Formula & Symmetry & Case & Method & Remark & Result & experiment \\
\hline
tetragonal Ba₃FeO₇Os & I4mm, tetragonal & pH: 7 & a Pourbaix diagram (r2SCAN+U, with tabulated energies of ions and oxides) & - & Pourbaix decomposition energy at pH 7 and 1.23 V 0.42 eV per atom; mole fraction of constituent elements other than O and H leached or evolved as gas at 1.23 V, pH 7 80 %; volume ratio of oxygen-containing solid products to the parent phase at pH 7 and 1.23 V 0.1 & - \\
Mg4Nb2O9 & P-3c1 & - & r2SCANh & - & net magnetic moment μ 0.00 μB per atom & - \\
NiCoFe2Se8 & P-1 & - & r2SCAN+rVV10 & - & crystallographic density Dx 7.18 g/cm³; energy relative to competing phases 22 meV/atom; crystal binding energy relative to isolated atoms 3.77 eV per atom; density of states at the Fermi level 0.23 per eV per atom & - \\
monoclinic CrF₈Ta & C2/c, monoclinic & - & r2SCAN+U & the magnetic order is undecided & maximum local moment m_max 2.42 μB; μ0M 0.21 T; magnetic energy difference ΔE = E_other − EFM (lowest-energy other order) 0.0 meV per magnetic atom & - \\
HfV2N3 & P2/c & - & r2SCAN meta-GGA & - & cell volume per atom 10.1 Å3/atom & - \\
orthorhombic BaO₄PTl & Pnma, orthorhombic & - & HSEsol & - & calculated electronic band gap 3.98 eV & - \\
TaPt & Pmma & - & DFT (PBE) & - & crystallographic density Dx 18.93 g/cm³; energy relative to competing phases 17 meV/atom; crystal binding energy relative to isolated atoms 7.46 eV per atom; density of states at the Fermi level 0.84 per eV per atom & - \\
orthorhombic KORb & Pnma, orthorhombic & gap: HSE06, wavelength: 589, thickness: 500 & an independent-particle absorption spectrum (r2SCAN+rVV10, shifted to HSE06's gap) & - & Vd 24.6 & - \\
Hf3ZrOs5Sn & R-3m & - & r2SCAN meta-GGA & - & B0 234 GPa & - \\
HP-clinoenstatite MgO₃Si & - & - & r2SCAN meta-GGA & - & B0 121 GPa & bulk modulus = 106.4 GPa (high-pressure clinoenstatite, 300 K, isothermal, uncertainty 17 GPa) \\
orthorhombic Ga₂GeRh₅ & Pbam, orthorhombic & - & r2SCAN meta-GGA & - & net magnetic moment μ 0.00 μB per atom & - \\
Magnéli phase O₉V₅ & P1̄, triclinic & - & r2SCAN+U & - & crystallographic density Dx 4.66 g/cm³ & - \\
ThIrPtSi2 & P4/nmm & - & r2SCAN meta-GGA & - & net magnetic moment μ 0.00 μB per atom & - \\
α-BrNTi & - & - & rev-vdW-DF2 & - & cell volume per atom 18.3 Å3/atom & volume = 18.26 Å³/atom (diffraction) \\
trigonal Ag₃KSe₂ & P3̄m1, trigonal & - & HSE06 hybrid DFT & - & formation energy per atom -0.51 eV per atom & - \\
cubic KO₃W & Pm3̄m, cubic & - & DFT (PBE) & - & B0 203 GPa & - \\
hexagonal BiLiSr & P6₃/mmc, hexagonal & - & r2SCAN+rVV10 & - & formation energy per atom -1.00 eV per atom & - \\
triclinic Ac₂CoMoO₆ & P1̄, triclinic & - & r2SCAN+U & - & cell volume per atom 13.4 Å3/atom & - \\
cubic NiO₂Sr & Fd3̄m, cubic & - & r2SCAN+U & - & crystallographic density Dx 5.91 g/cm³; energy relative to competing phases 179 meV/atom & - \\
tetragonal Al₄ScSi₂Ti & P4̄m2, tetragonal & no spin & DFT (PBE) & - & formation energy per atom -0.40 eV per atom & - \\
orthorhombic CdCsNaO₂ & Pnma, orthorhombic & - & DD-r2SCANH with spin-orbit coupling & - & calculated electronic band gap 4.03 eV & - \\
hexagonal Fe₂N₃W & P6̄m2, hexagonal & - & r2SCAN meta-GGA & - & crystallographic density Dx 9.67 g/cm³; crystal binding energy relative to isolated atoms 5.53 eV per atom; density of states at the Fermi level 0.136 per eV per atom & - \\
tetragonal AsMgNa & P4/nmm, tetragonal & - & DD-r2SCANH with spin-orbit coupling & - & DD-r2SCANH minimum direct gap minus fundamental gap 0.00 eV & - \\
tetragonal NSbU & I4/mmm, tetragonal & - & r2SCAN+rVV10 & - & net magnetic moment μ 0.00 μB per atom & - \\
cubic Li₄MgS₃ & P4̄3m, cubic & - & r2SCAN+rVV10 & - & calculated dE_g/d ln V 2.49 eV; band gap pressure coefficient -68.8 meV per GPa; calculated dE_g^dir/d ln V 2.29 eV & - \\
tetragonal Na₂O₄RbV & I4̄2m, tetragonal & - & HSE06 hybrid DFT & - & calculated lowest direct bandgap 5.51 eV & - \\
trigonal C₆FeMn₂N₆ & P3̄1m, trigonal & - & r2SCAN meta-GGA & - & formation energy per atom 0.01 eV per atom & - \\
orthorhombic AgPt₂Si & Cmcm, orthorhombic & - & r2SCAN meta-GGA & - & cell volume per atom 15.6 Å3/atom & - \\
chalcopyrite AgAlSe2 & I-42d & - & HSEsol & - & formation energy per atom -0.75 eV per atom & - \\
monoclinic Al₃Cr₂H₅O₁₀ & Cm, monoclinic & - & DFT (PBE) & - & formation energy per atom -2.00 eV per atom & - \\
rhombohedral BiSiTe₃ & R3̄, rhombohedral & - & r2SCAN+rVV10 & - & ΔE_rxn for Te(s) release 0.29 eV per Te atom; weight loss as tellurium in the first decomposition step 30.9 % & - \\
triclinic Al₂BeMnO₆ & P1̄, triclinic & - & r2SCAN meta-GGA & - & net magnetic moment μ 0.00 μB per atom & - \\